- platinum diarsenide (P-3m1, #164): PBE+D3(BJ) ρ 10.59 g cm⁻³, mean nearest-neighbour distance 2.532 angstrom, unit-cell edge length a 3.580 angstrom, c lattice constant 4.872 angstrom, average distance from the As site to its 3 nearest neighbors 2.532 angstrom [measured: PtAs2 (pyrite, Pa-3): density = 10.58 g/cm³]
- Ca2TiNbO6 (P4/mmm, #123): r2SCAN ρ 4.322 g cm⁻³, mean nearest-neighbour distance 2.098 angstrom, unit-cell edge length a 3.934 angstrom, c lattice constant 7.869 angstrom, average distance from the Ca site to its 12 nearest neighbors 2.786 angstrom
- KBiHf2O6 (I-42m, #121): r2SCAN ρ 8.624 g cm⁻³, mean nearest-neighbour distance 2.183 angstrom, unit-cell edge length a 5.693 angstrom, c lattice constant 8.330 angstrom, average distance from the Bi site to its 4 nearest neighbors 2.399 angstrom
- SrSiP2 (P3m1, #156): rVV10 ρ 2.709 g cm⁻³, mean nearest-neighbour distance 2.395 angstrom, unit-cell edge length a 4.025 angstrom, c lattice constant 7.761 angstrom, average distance from the Sr site to its 3 nearest neighbors 2.805 angstrom
- LiCu (R-3m, #166): PBE ρ 4.497 g cm⁻³, mean nearest-neighbour distance 2.627 angstrom, unit-cell edge length a 2.627 angstrom, c lattice constant 13.07 angstrom, average distance from the Cu site to its 12 nearest neighbors 2.640 angstrom
- Cs2CuO2 (I4/mmm, #139): PBEsol ρ 4.788 g cm⁻³, mean nearest-neighbour distance 2.236 angstrom, unit-cell edge length a 4.289 angstrom, c lattice constant 13.62 angstrom, average distance from the Cu site to its 2 nearest neighbors 1.727 angstrom [measured: a = 3.977, c = 14.559 Å (diffraction)]
- Be3SbBi (Pmm2, #25): PBE ρ 5.967 g cm⁻³, mean nearest-neighbour distance 2.507 angstrom, unit-cell edge length a 4.038 angstrom, cell length b 4.061 angstrom, c lattice constant 6.072 angstrom, average distance from the Sb site to its 6 nearest neighbors 2.509 angstrom
- Ba2Pd4PGe3 (P4mm, #99): PBE ρ 7.392 g cm⁻³, mean nearest-neighbour distance 2.757 angstrom, unit-cell edge length a 4.476 angstrom, c lattice constant 10.64 angstrom, average distance from the Ge site to its 5 nearest neighbors 2.614 angstrom
- ordered In1.5Ga0.5O3 (R32, #155): PBEsol ρ 7.073 g cm⁻³, mean nearest-neighbour distance 2.053 angstrom, unit-cell edge length a 5.392 angstrom, c lattice constant 28.54 angstrom
- TaTi3Te8 (P-3m1, #164): PBE+D3(BJ) ρ 7.445 g cm⁻³, mean nearest-neighbour distance 2.754 angstrom, unit-cell edge length a 3.677 angstrom, c lattice constant 25.62 angstrom, average distance from the Te site to its 3 nearest neighbors 2.754 angstrom
- GeZn2O3 (C2): PBE ρ 5.433 g cm⁻³, mean nearest-neighbour distance 1.936 angstrom, unit-cell edge length a 10.55 angstrom, cell length b 4.535 angstrom, c lattice constant 6.455 angstrom, lattice angle β of the conventional cell 95.46 °
- ordered TlTe0.125S0.375Se0.5 (P3m1, #156): r²SCAN+D3(BJ) ρ 7.326 g cm⁻³, mean nearest-neighbour distance 2.704 angstrom, unit-cell edge length a 4.138 angstrom, c lattice constant 33.24 angstrom, average distance from the Tl site to its 4 nearest neighbors 2.740 angstrom
- magnesium cobaltite (Fd-3m, #227), initial structure: Fd-3m: PBE ρ 5.031 g cm⁻³, mean nearest-neighbour distance 1.936 angstrom, unit-cell edge length a 8.165 angstrom, shortest distance between cobalt and a neighbouring atom 1.930 angstrom [measured: a = 8.13 Å (H1_1 (spinel type), diffraction)]
- Be3Ga (P-6m2, #187): PBEsol ρ 3.656 g cm⁻³, mean nearest-neighbour distance 2.296 angstrom, unit-cell edge length a 2.451 angstrom, c lattice constant 8.447 angstrom, average distance from the Ga site to its 12 nearest neighbors 2.654 angstrom
- Mn2CoPd (P4/mmm, #123): PBE ρ 8.452 g cm⁻³, mean nearest-neighbour distance 2.563 angstrom, unit-cell edge length a 2.979 angstrom, c lattice constant 6.094 angstrom, average distance from the Mn site to its 13 nearest neighbors 2.732 angstrom
- KLiO8I2 (R-3m): PBEsol ρ 3.705 g cm⁻³, mean nearest-neighbour distance 1.904 angstrom, unit-cell edge length a 5.811 angstrom, c lattice constant 19.67 angstrom, average distance from the Li site to its 6 nearest neighbors 2.353 angstrom